Computed values

Formula  Space group  Case  Theory  Remark  Highest zone-center phonon frequency [cm⁻¹]  measured
rhombohedral SnHgN2  R3m  -  PET-MAD-S 1.6 (machine-learned potential)  without LO-TO splitting  630  -
orthorhombic WHfSiGeO8  Imm2  -  SevenNet-0 (machine-learned potential)  without LO-TO splitting  797  -
orthorhombic SiGe7  Pmm2  -  r²SCAN  without LO-TO splitting  397  -
monoclinic Ga4PAs2Sb  Pm  -  GGA-PBE  without LO-TO splitting  324  -
trigonal Cd2CaSb2  P-3m1  -  PBE+D3  without LO-TO splitting  171  -
orthorhombic SnSiO4  Cmmm  (001) biaxial strain, ε = +0.8%  PET-OMAD-S (machine-learned potential)  without LO-TO splitting  806  -
LiNbO2  P63/mmc  -1% biaxial strain in the (0001) plane  GGA-PBE  without LO-TO splitting  699  -
rhombohedral CdCl2  R-3m  -  vdW-DF-C09  without LO-TO splitting  234  -
rock-salt InTe  -  at 0.5 GPa  PET-OMat-S (machine-learned potential)  without LO-TO splitting  70  -
orthorhombic GeSiO4  Cmmm  under +1.12% shear between [001] and [100]  GGA-PBEsol  without LO-TO splitting  871  -
tetragonal SnO2  P42/nmc  -  GGA-PBE  without LO-TO splitting  682  SnO2 (P42/mnm): highest zone-centre phonon 781 cm⁻¹ (Raman)
monoclinic Zr3Hf5N8  Cm  -  PET-OMAD-S (machine-learned potential)  without LO-TO splitting  561  -
B2 CoSi  -  -  PET-OMat-S (machine-learned potential)  without LO-TO splitting  265  CoSi (B20 cubic, P213): highest zone-centre phonon 423.4 cm⁻¹ (single crystal, 40 K, inelastic neutron scattering)
trigonal AlInN2  P3m1  at 1.5 GPa  GGA-PBEsol  without LO-TO splitting  716  -
orthorhombic Te2MoSe9  Cmmm  -  PET-MAD-S 1.6 (machine-learned potential)  without LO-TO splitting  297  -
trigonal Zn2MgO3  P3m1  (0001) biaxial strain, ε = -2%  GGA-PBEsol  without LO-TO splitting  643  -
trigonal ZnCdSe2  P3m1  -  LDA  without LO-TO splitting  220  -
tetragonal Ca2Hg2AsSb  P4mm  -  PET-OMat-S (machine-learned potential)  without LO-TO splitting  197  -
orthorhombic Al8EuSr  Cmmm  -  PET-OMat-S (machine-learned potential)  without LO-TO splitting  376  -
trigonal MoWS2Te2  P3m1  (0001) biaxial strain, ε = +3%  PBE+D3(BJ)  without LO-TO splitting  400  -
hcp Au  P63/mmc  -  SevenNet-l3i5 (machine-learned potential)  without LO-TO splitting  107  -
monoclinic Al2GaScN4  Pm  (010)-plane biaxial strain: +4.5%, cell clamped out of plane  r²SCAN  without LO-TO splitting  671  -
tetragonal PbFBr  P4/nmm  at the lattice parameters of PbFCl  GGA-PBE  without LO-TO splitting  270  -
rhombohedral Sn3Mg2O5  R3m  -  SevenNet-0+D3(BJ) (machine-learned potential)  without LO-TO splitting  529  -